DFT results

Crystal	Space group	System	observed	Method	Remark	Result
BaNb5O8	No. 83	+1.5% (001) biaxial strain, out-of-plane dimension fixed	-	PBEsol	-	density of states N(E) averaged over approximately EF ± 0.4 eV 0.201 states/eV per atom; energy relative to the unstrained structure 7.437 meV atom⁻¹; avg. in-plane stress (+ = tension) 5.956 GPa
LiCd2GaS4	No. 82	biaxially strained by +4.5% in the (001) plane	-	PBEsol+D3(BJ)	-	computed minimum direct band gap 1.519 eV
C26H26S2	P-1	at 1 GPa	-	SCC-DFTB+LJ (tight binding)	-	computed minimum direct band gap 2.759 eV
Ag3P (silver phosphide)	No. 221	-	-	r2SCAN	-	hole effective mass (harmonic mean over directions) 0.654 m₀; elastic stiffness constant C11 129.7 GPa; elastic stiffness constant C12 11.11 GPa; elastic stiffness constant C44 -0.83 GPa
Ti2O (dititanium oxide)	No. 136	-	Ti2O (hexagonal, P-3m1): density 5 g/cm³ (X-ray density)	r2SCAN	-	calculated density 5.059 g cm⁻³; average nearest-neighbor distance 2.024 Å; lattice parameter a 4.955 Å; lattice constant c 2.987 Å; ⟨d⟩ from the Ti site to its 3 NNs 2.076 Å
Si3C2	I-4m2	-	-	SevenNet-0 (machine-learned potential)	doubtful: it relaxed to a cell whose proportions differ from the given one's by over 8%	enthalpy of formation 0.5 eV/atom
C18H10Cl2O2S2	No. 2	uniaxial strain ε = -2.4% along [100]	unstrained C18H10Cl2O2S2 (P-1): optical gap 2.08 eV (295 K, optical spectroscopy)	rVV10	-	computed band gap 1.2 eV
LaNbP2	No. 166	-	-	PBEsol	-	Debye temperature from elastic wave velocities 404.5 K